crystal & symmetry & method & remark & total magnetic moment per atom [Bohr magnetons per atom] & experiment \\
\hline
NSF$_3$ & No. 62 & HSE06+D3 & - & 0.0 & - \\
wurtz-stannite Cu$_2$CdSiSe$_4$ & - & DFT-PBEsol & - & 0.0 & - \\
Ga$_2$Al$_4$O$_9$ & No. 165 & DFT-PBEsol & - & 0.0 & - \\
Zr$_4$SiTe$_2$ & No. 140 & DFT-r2SCAN & - & 0.0 & - \\
Nb$_2$VC$_2$ & No. 166 & DFT-r2SCAN & - & 0.0 & - \\
monoclinic silicon arsenide & - & optB86b-vdW & - & 0.0 & - \\
Rb6Si10O23 & Amm2 & r²SCAN+rVV10 & - & 0.0 & - \\
PrPt$_2$Si & No. 62 & DFT-r2SCAN & 4f moments left out & 0.0 & - \\
RbCu$_2$I$_3$ & No. 62 & DFT-r2SCAN & - & 0.0 & - \\
BaSrSiS4 & Pnma & DFT-r2SCAN & - & 0.0 & - \\
Pu$_2$O$_2$Te & No. 139 & DFT-r2SCAN & - & 2.0 & - \\
GdCo$_5$ & No. 191 & DFT-r2SCAN & - & 0.1 & saturation moment per atom 0.29 μB (CaCu5 type hexagonal, single crystal, 4 K, SQUID magnetometry) \\
CaV3O6 & P42/nmc & r²SCAN+U & - & 0.5 & - \\
Th$_2$HgPb$_5$ & No. 55 & DFT-r2SCAN & - & 0.0 & - \\
CaSnGeO5 & P-1 & DFT-HSE06 & - & 0.0 & - \\
BaZn$_2$ & No. 74 & r²SCAN+rVV10 & - & 0.0 & - \\
hexagonal bismuth(III) phosphate & No. 152 & DFT-HSE06 & - & 0.0 & - \\
TiFe$_{48}$Sn$_{15}$ & No. 42 & DFT-r2SCAN & - & 2.0 & - \\
Ti2Co5BeB2 & P4/mbm & DFT-r2SCAN & - & 0.0 & - \\
Pd$_8$Sn$_2$As & No. 123 & DFT-r2SCAN & - & 0.0 & - \\
GdNiGe & No. 62 & DFT-r2SCAN & - & 0.0 & - \\
La5Bi2Sb2 & Cmce & r²SCAN+rVV10 & the magnetic order is undecided & 0.2 & - \\
HgS$_2$O$_7$ & No. 14 & DFT-r2SCAN & - & 0.0 & - \\
AgSbBr$_4$ & No. 13 & r²SCAN+rVV10 & - & 0.0 & - \\
CaSn$_4$Te$_5$ & No. 87 & DFT-r2SCAN & - & 0.0 & - \\
X2 phase YSO & - & DFT-r2SCAN & - & 0.0 & - \\
TbBi$_2$O$_4$Br & No. 123 & DFT-r2SCAN & 4f moments left out & 0.0 & - \\
Pb$_2$Zn(BO$_3$)$_2$ & No. 12 & DFT-r2SCAN & - & 0.0 & - \\
Mg8Cd23ZnSe32 & P-42m & HSEsol & - & 0.0 & - \\
Sc$_7$In$_8$AlSe$_{16}$ & No. 12 & HSEsol & - & 0.0 & - \\
K$_{24}$Ag$_7$LaF$_{48}$ & No. 2 & DFT-r2SCAN & the magnetic order is undecided & 0.1 & - \\
Sr3Ga2O6 & I4/mmm & PBE0 & - & 0.0 & - \\